Simulation summary

| formula | symmetry | functional | result | lab value |
|---|---|---|---|---|
| orthorhombic ZnK2Ge2O6 | C2221 | r2SCAN | rate of change of the band gap with pressure 59.1 meV/GPa; calculated ∂E_g/∂(ln V) -2.71 eV; calculated direct band gap deformation potential ∂E_g,dir/∂ln V -2.71 eV; bulk modulus 45.9 GPa | - |
| Ag2PdF4 | P21/c | r2SCAN | rate of change of the band gap with pressure -63.5 meV/GPa; calculated ∂E_g/∂(ln V) 3.45 eV; calculated direct band gap deformation potential ∂E_g,dir/∂ln V 2.56 eV; bulk modulus 54.3 GPa | - |
| triclinic Ta2CrF12 | P-1 | r²SCAN+U+rVV10 | rate of change of the band gap with pressure -119 meV/GPa; calculated ∂E_g/∂(ln V) 2.55 eV; calculated direct band gap deformation potential ∂E_g,dir/∂ln V 2.58 eV; volume scaling exponent of the magnetic moment 0.01; bulk modulus 21.5 GPa | - |
| triclinic C10H8BiCl3N2 | P-1 | r²SCAN+rVV10 | rate of change of the band gap with pressure -90.0 meV/GPa; calculated ∂E_g/∂(ln V) 1.20 eV; calculated direct band gap deformation potential ∂E_g,dir/∂ln V 1.20 eV; bulk modulus 13.3 GPa | - |
| LuAlO3 | P63/mmc | r2SCAN | rate of change of the band gap with pressure 28.9 meV/GPa; calculated ∂E_g/∂(ln V) -5.76 eV; calculated direct band gap deformation potential ∂E_g,dir/∂ln V -5.72 eV; bulk modulus 199 GPa | - |
| rhombohedral PtMgO3 | R3c | r2SCAN | rate of change of the band gap with pressure 17.2 meV/GPa; calculated ∂E_g/∂(ln V) -3.45 eV; calculated direct band gap deformation potential ∂E_g,dir/∂ln V -3.52 eV; bulk modulus 201 GPa | - |
| Zn2CrSbO6 | P21/m | r²SCAN+U | rate of change of the band gap with pressure 17.3 meV/GPa; calculated ∂E_g/∂(ln V) -3.48 eV; calculated direct band gap deformation potential ∂E_g,dir/∂ln V -2.79 eV; volume scaling exponent of the magnetic moment 0.15; bulk modulus 202 GPa | - |
| triclinic RbH2I3O9 | P1 | r2SCAN | rate of change of the band gap with pressure -60.4 meV/GPa; calculated ∂E_g/∂(ln V) 1.38 eV; calculated direct band gap deformation potential ∂E_g,dir/∂ln V 1.39 eV; bulk modulus 22.8 GPa | - |
| monoclinic MoO8P2 | C2/m | r²SCAN+rVV10 | rate of change of the band gap with pressure 19.8 meV/GPa; calculated ∂E_g/∂(ln V) -0.61 eV; calculated direct band gap deformation potential ∂E_g,dir/∂ln V -0.61 eV; bulk modulus 30.8 GPa | - |
| zinc blende manganese monosulfide | - | r2SCAN | rate of change of the band gap with pressure -64.3 meV/GPa; calculated ∂E_g/∂(ln V) 3.85 eV; calculated direct band gap deformation potential ∂E_g,dir/∂ln V 3.20 eV; volume scaling exponent of the magnetic moment 0.26; bulk modulus 59.9 GPa | MnS (Fm-3m): bulk modulus 72 GPa |
| monoclinic Cs2SiTe2S | C2/m | r²SCAN+rVV10 | rate of change of the band gap with pressure -32.2 meV/GPa; calculated ∂E_g/∂(ln V) 0.37 eV; calculated direct band gap deformation potential ∂E_g,dir/∂ln V 0.37 eV; bulk modulus 11.4 GPa | - |
| cubic Li6O5PCl | F-43m | r2SCAN | rate of change of the band gap with pressure 99.1 meV/GPa; calculated ∂E_g/∂(ln V) -6.54 eV; calculated direct band gap deformation potential ∂E_g,dir/∂ln V -6.54 eV; bulk modulus 66.0 GPa | - |
| MgHfN2 | R-3m | r2SCAN | rate of change of the band gap with pressure -10.8 meV/GPa; calculated ∂E_g/∂(ln V) 2.11 eV; calculated direct band gap deformation potential ∂E_g,dir/∂ln V 1.42 eV; bulk modulus 195 GPa | - |
| monoclinic AgV2P3O11 | C2/c | r²SCAN+U | rate of change of the band gap with pressure -0.9 meV/GPa; calculated ∂E_g/∂(ln V) 0.10 eV; calculated direct band gap deformation potential ∂E_g,dir/∂ln V 0.10 eV; volume scaling exponent of the magnetic moment 0.09; bulk modulus 105 GPa | - |
| triclinic Mo2FeLiO8 | P-1 | r²SCAN+U | rate of change of the band gap with pressure -23.2 meV/GPa; calculated ∂E_g/∂(ln V) 0.91 eV; volume scaling exponent of the magnetic moment 0.10; bulk modulus 39.1 GPa | - |
| monoclinic beryllium orthophosphate | C2/c | r2SCAN | rate of change of the band gap with pressure 48.0 meV/GPa; calculated ∂E_g/∂(ln V) -5.30 eV; calculated direct band gap deformation potential ∂E_g,dir/∂ln V -6.35 eV; bulk modulus 110 GPa | - |
| tetragonal CoCaF4 | I41/a | r²SCAN+U | rate of change of the band gap with pressure 24.0 meV/GPa; calculated ∂E_g/∂(ln V) -1.64 eV; calculated direct band gap deformation potential ∂E_g,dir/∂ln V -1.63 eV; volume scaling exponent of the magnetic moment 0.08; bulk modulus 68.5 GPa | - |
| alpha-beryllium dibromide | - | r²SCAN+rVV10 | rate of change of the band gap with pressure -268 meV/GPa; calculated ∂E_g/∂(ln V) 2.87 eV; calculated direct band gap deformation potential ∂E_g,dir/∂ln V 3.99 eV; bulk modulus 10.7 GPa | - |
| monoclinic Ni2Ba2ClF7 | P21/m | r²SCAN+U | rate of change of the band gap with pressure 12.8 meV/GPa; calculated ∂E_g/∂(ln V) -0.85 eV; calculated direct band gap deformation potential ∂E_g,dir/∂ln V -1.29 eV; volume scaling exponent of the magnetic moment 0.02; bulk modulus 66.7 GPa | - |
| monoclinic BaAgC2O6 | C2/c | r2SCAN | rate of change of the band gap with pressure 0.9 meV/GPa; calculated ∂E_g/∂(ln V) -0.05 eV; calculated direct band gap deformation potential ∂E_g,dir/∂ln V -0.25 eV; volume scaling exponent of the magnetic moment -0.05; bulk modulus 51.4 GPa | - |
| triclinic C18H32MnN2O8P2 | P-1 | r²SCAN+rVV10 | rate of change of the band gap with pressure -125 meV/GPa; calculated ∂E_g/∂(ln V) 1.95 eV; calculated direct band gap deformation potential ∂E_g,dir/∂ln V 2.03 eV; volume scaling exponent of the magnetic moment -0.01; bulk modulus 15.6 GPa | - |
| LaCu2ScO2Se2 | P4mm | r2SCAN | rate of change of the band gap with pressure 42.7 meV/GPa; calculated ∂E_g/∂(ln V) -3.62 eV; calculated direct band gap deformation potential ∂E_g,dir/∂ln V -3.97 eV; bulk modulus 84.9 GPa | - |
| monoclinic MoZrO4 | C2/m | r²SCAN+U | rate of change of the band gap with pressure -5.1 meV/GPa; calculated ∂E_g/∂(ln V) 1.11 eV; calculated direct band gap deformation potential ∂E_g,dir/∂ln V 1.04 eV; volume scaling exponent of the magnetic moment 0.31; bulk modulus 217 GPa | - |
| orthorhombic ZrAg2K2Se4 | C222 | r²SCAN+rVV10 | rate of change of the band gap with pressure 21.6 meV/GPa; calculated ∂E_g/∂(ln V) -0.57 eV; calculated direct band gap deformation potential ∂E_g,dir/∂ln V 1.89 eV; bulk modulus 26.6 GPa | - |
| tetragonal BeHgS2 | I-42d | r2SCAN | rate of change of the band gap with pressure 35.6 meV/GPa; calculated ∂E_g/∂(ln V) -2.71 eV; calculated direct band gap deformation potential ∂E_g,dir/∂ln V -2.71 eV; bulk modulus 76.1 GPa | - |
| tetragonal GaMnCuO4 | P4122 | r²SCAN+U | rate of change of the band gap with pressure 8.1 meV/GPa; calculated ∂E_g/∂(ln V) -1.45 eV; calculated direct band gap deformation potential ∂E_g,dir/∂ln V -1.39 eV; volume scaling exponent of the magnetic moment 0.91; bulk modulus 178 GPa | - |
| Ca2Mg2As2O | I4/mmm | r2SCAN | rate of change of the band gap with pressure -21.8 meV/GPa; calculated ∂E_g/∂(ln V) 1.55 eV; calculated direct band gap deformation potential ∂E_g,dir/∂ln V 1.10 eV; bulk modulus 70.9 GPa | - |
| orthorhombic Ni6OF11 | Amm2 | r²SCAN+U | rate of change of the band gap with pressure -32.1 meV/GPa; calculated ∂E_g/∂(ln V) 3.95 eV; volume scaling exponent of the magnetic moment 0.05; bulk modulus 123 GPa | - |
| orthorhombic Y2LiNaF8 | Cmcm | r2SCAN | rate of change of the band gap with pressure 41.2 meV/GPa; calculated ∂E_g/∂(ln V) -3.40 eV; calculated direct band gap deformation potential ∂E_g,dir/∂ln V -3.40 eV; bulk modulus 82.5 GPa | - |
| Li5V(PO4)2F2 | P21/c | r²SCAN+U | rate of change of the band gap with pressure -0.4 meV/GPa; calculated ∂E_g/∂(ln V) 0.04 eV; calculated direct band gap deformation potential ∂E_g,dir/∂ln V 0.03 eV; volume scaling exponent of the magnetic moment 0.05; bulk modulus 83.9 GPa | - |
| SnS | P-1 | r²SCAN+rVV10 | rate of change of the band gap with pressure -316 meV/GPa; calculated ∂E_g/∂(ln V) 6.26 eV; calculated direct band gap deformation potential ∂E_g,dir/∂ln V 5.90 eV; bulk modulus 19.8 GPa | SnS (Pnma): bulk modulus 36.6 GPa (synchrotron powder XRD under pressure) |
| triclinic Na2BSO4F3 | P-1 | r2SCAN | rate of change of the band gap with pressure 145 meV/GPa; calculated ∂E_g/∂(ln V) -3.92 eV; calculated direct band gap deformation potential ∂E_g,dir/∂ln V -4.50 eV; bulk modulus 27.1 GPa | - |